First-principles data

compound & symmetry & system & method & remark & result & experiment \\
\hline
platinum palladium phosphide (PtPd$_3$P) & C2/m & biaxially strained by -1% in the (001) plane & mBEEF & - & electronic density of states near the Fermi level (within about 0.2 eV) 0.395 states/eV per atom; elastic strain energy 3.471 meV atom⁻¹; avg. in-plane stress (+ = tension) -3.813 GPa & - \\
YPd & Cmcm & - & BEEF-vdW & - & computed band gap 0.00 eV & - \\
Ta-V-Ir-Co compound TaV$_3$Ir$_2$Co$_4$ & Cmmm & - & DFT-PBEsol & - & electronic density of states near the Fermi level (within about 0.4 eV) 0.967 states/eV per atom & - \\
Al$_3$N$_2$As & R32 & - & r2SCAN+rVV10 & - & ρ 2.542 g/cm3; mean nearest-neighbour distance 1.893 Å; unit-cell edge length a 5.453 Å; Al-site bond distance averaged over the first neighbor shell 1.804 Å & - \\
Tl$_2$NaSbO$_4$ & I$\bar{4}$ & - & GAM & without LO-TO splitting & maximum zone-center phonon frequency (no LO-TO splitting) 704 cm^-1 & - \\
W-Pt-Al compound W$_6$PtAl & P4/mmm & - & DFT-r2SCAN & - & electronic density of states near the Fermi level (within about 0.2 eV) 0.530 states/eV per atom & - \\
Re-Cr compound Re$_3$Cr$_2$ & P4/mmm & - & SCAN & - & electronic density of states near the Fermi level (within about 0.2 eV) 0.951 states/eV per atom & - \\
neptunium dodecaboride & Fm$\bar{3}$m & - & LDA+SOC & - & electronic density of states near the Fermi level (within about 0.4 eV) 0.391 states/eV per atom; largest local spin magnetic moment μ$_{spin}$ 0.011 μB & - \\
ordered In$_{0.8}$Al$_{0.2}$N & Cm & - & DFT-r2SCAN & - & average volume per atom 14.4 Å^3/atom & - \\
IrNiPd4 & Amm2 & +1.5% biaxial strain in the (001) plane, other dimensions held & MACE-MPA-0 (machine-learned potential) & - & elastic strain energy 7.482 meV atom⁻¹; avg. in-plane stress (+ = tension) 5.268 GPa & - \\
platinum nickel germanide (PtNi$_2$Ge$_4$) & R$\bar{3}$m & biaxially strained by +2.4% in the (0001) plane & PET-OMat-S (machine-learned potential) & - & elastic strain energy 13.00 meV atom⁻¹; avg. in-plane stress (+ = tension) 5.217 GPa & - \\
TaSn2 & Fddd & - & r2SCAN+D3(BJ)-ATM & - & electronic density of states near the Fermi level (within about 0.4 eV) 0.469 states/eV per atom & - \\
molybdenum indium carbide (Mo$_2$InC) & P6$_3$/mmc & - & DFT-r2SCAN & - & ΔH$_f$ -0.05 eV atom⁻¹ & - \\
Lu$_2$Ge$_2$O$_5$ & P$\bar{3}$m1 & lattice parameters set to Sc$_2$Ge$_2$O$_5$ values & SG4 & - & m$_h$* (harmonic average over directions) 1.093 m_0; median of the optical transition energies 4.539 eV & - \\
cobalt hafnium zirconium sulfide (Co$_2$HfZr$_2$S$_8$) & C2/m & - & PET-OMat-S (machine-learned potential) & - & bulk modulus K 71 GPa & - \\
LiTiRhGe & F-43m & - & PET-OMAD-S (machine-learned potential) & - & longitudinal acoustic velocity (polycrystalline average) 5.669 km/s; polycrystalline transverse sound velocity 2.971 km/s; Debye temperature from elastic constants 416.2 K & - \\
Ta-Co compound TaCo & Pm$\bar{3}$m & - & PET-OMat-S (machine-learned potential) & not the ground state & average volume per atom 14.6 Å^3/atom & - \\
ordered Mg$_{1.5}$Hg$_{0.5}$Ag & P4/mmm & - & SevenNet-0 (machine-learned potential) & - & bulk modulus K 54 GPa & - \\
ZnSb2SeSCl2 & Cm & - & DFT-PBEsol & - & average distance from the Zn site to its 12 nearest neighbors 3.354 Å & - \\
beryllium copper telluride (BeCu$_3$Te$_4$) & P$\bar{4}$3m & - & N12 & - & electronic density of states near the Fermi level (within about 0.2 eV) 0.587 states/eV per atom & - \\
carbon dioxide & P4$_2$/mnm & 1 GPa & HSE06+D3 & - & average volume per atom 13.7 Å^3/atom & CO2 (Pa-3) at ambient pressure: volume = 14.82 Å³/atom (150 K, diffraction) \\
BaPdGa & P21/c & - & DFT-HSE06 & - & average volume per atom 27.8 Å^3/atom & - \\
zinc tin carbide (Zn$_2$SnC$_2$) & Imm2 & - & r2SCAN+rVV10 & - & average volume per atom 15.4 Å^3/atom & - \\
strontium metatantalate & P4/mmm & biaxially strained by -1% in the (001) plane & DFT-PBEsol & doubtful & electron band mass 0.39 m_0 & - \\
Bi4As2Se3 & P-3m1 & - & HSE06+D3 & - & average volume per atom 27.8 Å^3/atom & - \\
In$_2$CS & I$\bar{4}$2d & uniaxial strain ε = +4.5% along [110] & TASK & - & m$_h$* (harmonic average over directions) 0.282 m_0; median of the optical transition energies 5.909 eV & - \\
Hf4TiN4 & I4/m & - & MACE-MPA-0 (machine-learned potential) & - & G$_{Hill}$ 124.2 GPa; E$_{Hill}$ 315.6 GPa; C$_{11}$ 358.9 GPa; C$_{12}$ 158.7 GPa; C$_{13}$ 136.6 GPa; C$_{33}$ 492.3 GPa & - \\
Mn-Ni compound MnNi$_{10}$ & C2/m & - & PET-OMat-S (machine-learned potential) & - & G$_{Hill}$ 89.61 GPa; E$_{Hill}$ 230.5 GPa; Poisson's ratio (Hill) 0.286; longitudinal acoustic velocity (polycrystalline average) 5.814 km/s; polycrystalline transverse sound velocity 3.181 km/s; Debye temperature from elastic constants 475.7 K & - \\
ordered Mg$_{0.25}$Cd$_{0.25}$Hg$_{0.5}$Se & P$\bar{1}$ & biaxially strained by +1.2% in the (010) plane & DFT-r2SCAN & - & m$_h$* (harmonic average over directions) 0.818 m_0; elastic strain energy 0.742 meV atom⁻¹; avg. in-plane stress (+ = tension) 0.430 GPa & - \\
MnCr$_2$GeS$_6$ & R3 & R3 chemical order, 25% hetero-pairs & DFT-PBEsol & - & electronic density of states near the Fermi level (within about 0.4 eV) 0.432 states/eV per atom; spin polarization ratio near the Fermi energy -62.32 %; largest local spin magnetic moment μ$_{spin}$ 2.580 μB; ΔE relative to the R3 ordered structure (100% unlike pairs) 0.102 meV atom⁻¹ & - \\
calcium lead hafnium oxide (CaPb$_2$Hf$_3$O$_9$) & Cmmm & - & DFT-r2SCAN & - & average volume per atom 13.8 Å^3/atom & - \\
SrY2H8 & P4/mmm & - & DFT-r2SCAN & - & ΔH$_f$ -0.50 eV atom⁻¹ & - \\